Computed values

* body-centered cubic vanadium: r2SCAN density of states within about 0.2 eV of the Fermi energy 1.666 states/eV per atom, ⟨vF⟩ 4.123 10⁵ m/s, Hill-averaged shear modulus GH 30.50 GPa, polycrystalline Young's modulus (Hill) 87.04 GPa, elastic stiffness coefficient c11 283.1 GPa, elastic stiffness coefficient c12 155.3 GPa [measured: shear modulus 46.7 GPa (A2), Young's modulus 130 GPa (bcc), C11 229 GPa (bcc), C12 119 GPa (single crystal, 300 K)]
* LaMgGa in P6̄m2: PBE (remark: doubtful: it includes the strain energy of another functional's geometry) formation energy from the elements -0.36 eV atom⁻¹
* HfTaVC2 in R3m: SCAN (remark: doubtful: it includes the strain energy of another functional's geometry) formation energy from the elements -0.64 eV atom⁻¹
* Pt₂Al₃ in P6₃/mmc: PBE cell volume per atom 17.4 A^3/atom
* Fe₃Co₂Ni in Cmmm, uniaxial [010] strain of -1.5%: MACE-MPA-0 (machine-learned potential) (remark: doubtful: it relaxed to a cell whose proportions differ from the given one's by over 8%) energy relative to the unstrained structure 1.596 meV/atom, σ_uniaxial (tensile > 0) -2.812 GPa
* Y2In3AlN6 in Cm: PBEsol electron band mass 0.10 mₑ
* ordered Al₀.₅In₀.₅N in P4/mmm, under 3 GPa pressure: PBE (remark: doubtful) electron band mass 0.19 mₑ
* rock-salt titanium nitride in Fm3̄m, uniaxial [110] strain of -0.75%: MEAM (force field) frequency of the lowest Γ-point optical mode (negative values denote imaginary frequencies) 467.3 cm⁻¹
* Rb4Au7Sn2 in R-3m, +1.5% uniaxial strain along [0001]: PBEsol cell volume per atom 29.8 A^3/atom [measured: unstrained Rb4Au7Sn2 (R-3m): volume 29.88 Å³/atom (diffraction)]
* tungsten dioxide in P6₃/mmc: GW (G0W0@PBE) calculated Eg^dir 2.232 eV
* YSc₂Ga₂N₅ in R3̄m: LDA calculated E_gap 0.85 eV
* CuZn₃O₄ in P3m1: PBEsol cell volume per atom 11.7 A^3/atom
* ordered MoS₁.₅Te₀.₅ in P3m1, biaxially strained by -1.5% in the (0001) plane: PBE+D3(BJ) electron band mass 0.55 mₑ
* TiTa₄NbC₆ in P3m1, uniaxial [0001] strain of +2.4%, laterally clamped: PBEsol average nearest-neighbor distance 2.223 Å, min. Ta–1NN distance 2.220 Å, maximum distance from Ta to its first-shell neighbors 2.239 Å
* MnFeCoNi in P4mm: PBE (remark: doubtful: it includes the strain energy of another functional's geometry) formation energy from the elements 0.05 eV atom⁻¹
* ordered Al₀.₂₅In₀.₇₅P in P4̄3m: PBE0 calculated Eg^dir 2.876 eV [measured: Al0.25In0.75P (alloy, P63mc): band gap 2.05 eV (nanostructure, 300 K, cathodoluminescence)]
* KLaHf₂O₆ in Pmm2: mBJ (remark: doubtful) mh* (harmonic average over directions) 2.323 mₑ
* WC-type vanadium nitride: PBEsol ρ_calc 6.453 g/cm³, average nearest-neighbor distance 2.043 Å, lattice parameter along the a axis 2.712 Å, lattice constant c 2.624 Å, ⟨dNN⟩ (V site, 6-fold coordination) 2.043 Å [measured: VN (NaCl type, Fm-3m): density 6.102 g/cm³ (X-ray density)]
* WMoS₃Te in P3m1, biaxially strained by +1% in the (0001) plane: PBE+D3(BJ) mh* (harmonic average over directions) 0.780 mₑ, energy relative to the unstrained structure 2.782 meV/atom, mean in-plane stress σ∥ (positive = tensile) 2.475 GPa
* LaSn2Pb in P4/mmm: LDA (remark: doubtful) ⟨vF⟩ 5.289 10⁵ m/s
* InGaAl₂N₄ in P6̄m2, under 2 GPa pressure: PBE+D3(BJ)-ATM mh* (harmonic average over directions) 0.603 mₑ
* Au2GaAlS4 in I-4: LDA calculated Eg^dir 0.372 eV
* WO3 in P4/nmm: PET-OMat-S (machine-learned potential) frequency of the lowest Γ-point optical mode (negative values denote imaginary frequencies) -25.62 cm⁻¹
* ScBN₂ in P6̄m2: LDA density of states within about 0.2 eV of the Fermi energy 0.369 states/eV per atom, ⟨vF⟩ 1.754 10⁵ m/s
* VO₄ in C2/c: r2SCAN (remark: doubtful: it includes the strain energy of another functional's geometry) formation energy from the elements -1.20 eV atom⁻¹
* CoAl2O4 in Fd-3m: CHGNet 0.3.0 (machine-learned potential) cell volume per atom 9.8 A^3/atom
* Ga₃P₂N, sheet: LDA electron band mass 0.14 mₑ
* CeOSe in F-43m: PBEsol (remark: without LO-TO splitting) ω_max(Γ) 229 cm⁻¹
* ordered Sn₀.₅Ge₀.₅S in Pmc2₁: GW (G0W0@PBE) calculated Eg^dir 1.540 eV
* ScMn₆Ge₆ in P6/mmm: PBE cell volume per atom 14.2 A^3/atom [measured: volume 14.33 Å³/atom (diffraction)]
* CrFeZnIn in P4mm: SevenNet-0 (machine-learned potential) frequency of the lowest Γ-point optical mode (negative values denote imaginary frequencies) 87.04 cm⁻¹
* WZ indium arsenide: PBEsol (remark: doubtful) elastic stiffness coefficient c44 20.85 GPa, Poisson's ratio from the Hill-averaged bulk and shear moduli 0.309, hardness (Vickers, empirical estimate) 3.694 GPa, longitudinal sound speed in the polycrystalline material 3.984 km/s, transverse sound velocity vt of the polycrystalline aggregate 2.092 km/s, ΘD (elastic) 228.9 K [measured: InAs (F-43m): Poisson's ratio 0.3, Knoop hardness 3.82 GPa, longitudinal speed of sound 4.2 km/s, transverse speed of sound 2.35 km/s; InAs (zinc blende, F-43m): Debye temperature 247 K]